formula; space group; case; method; remark; calculated E_g [eV]; experiment
Ca2LaFeO6; Fm-3m; -; HSE06; not the ground state; 2.47; -
Au2AgZn; Cmmm; -; PBEsol; -; 0.00; -
Mo2NiGa; #216; using the Fe2NiGa cell parameters; PBEsol; -; 0.00; -
InGaZnO4; R3m; +4.5% shear strain between [0001] and [11-20]; HSE06; -; 2.93; unstrained InGaZnO4 (R-3m): band gap 3.27 eV (powder, optical gap)
SrLaAgCu; #216; -; HSEsol; -; 0.00; -
CdMgS2; Pmn21; -; r2SCAN; -; 2.48; -
ZnScGaSe3Te; #1; using the ZnAlGaSe3Te cell parameters; HSE06; -; 2.23; -
ordered Mg0.25Hg0.25Zn0.25Cd0.25Te; #8; -; HSE06; -; 1.37; -
NbWO4; #10; -; HSE06; -; 0.00; -
Cd6Hg2Se5Te3; P3m1; -; r2SCAN0; -; 1.19; -
Co2Al2Si; #164; -2% strain applied along the [0001] axis; PBEsol; -; 0.00; -
Na2CuPS4; I-4; on the lattice of Ag2CuPS4; DD-RSH-CAM; -; 4.54; -